First-principles data

When the La-Pd-Cu compound La4Pd3Cu (space group #25) is calculated with r2SCAN, the average volume per atom is 25.6 Å^3/atom. Measurements on CsAs3O8 (C2/c) find a volume of 14.53 Å³/atom (293 K, diffraction). When CsAs3O8 (space group #15) is calculated with r2SCAN, the average volume per atom is 14.7 Å^3/atom. When calcium lead tin telluride (Ca2PbSnTe4) (space group #123) is calculated with r2SCAN+rVV10, the average volume per atom is 32.6 Å^3/atom. When Ba4La2Ti3Nb2O18 (space group R-3m) is calculated with r2SCAN, the average volume per atom is 13.3 Å^3/atom.